Computed values

GeSU (P4/nmm, no. 129) | r2SCAN | largest spin moment within a sphere: 2.21 μB [expt.: ordered moment 1.26 μB (for U, 4 K, neutron powder diffraction)]